BaZn(BO3)F (P-6): calculated and measured properties

Band gap
- calculated, G₀W₀@r²SCAN: 6.49 eV
- calculated, vdW-DF-cx: 3.76 eV
- calculated, hybrid DFT (HSE06): 5.47 eV
- calculated, evGW0: 6.82 eV
- calculated, r²SCAN0: 6.31 eV
- calculated, GW (G₀W₀@r²SCAN): 6.44 eV
- calculated, DFT (r2SCAN): 4.25 eV
- calculated, DFT (LDA): 3.88 eV
- calculated, r²SCAN+D3(BJ)-ATM: 4.28 eV
- calculated, DFT-PBEsol: 3.72 eV
- calculated, DD-r²SCANH with spin-orbit coupling: 7.31 eV
- calculated, DFT-PBE: 3.66 eV
- calculated, TASK: 6.00 eV
- calculated, rev-vdW-DF2: 3.62 eV
- lab: 5.56 eV (optical gap, UV cut-off)

Lattice constant a
- calculated, DFT (r2SCAN): 5.062 Å
- calculated, DFT-PBE: 5.111 Å
- lab: 5.066 Å

Lattice constant c
- calculated, DFT (r2SCAN): 4.294 Å
- calculated, DFT-PBE: 4.355 Å
- lab: 4.28 Å (diffraction)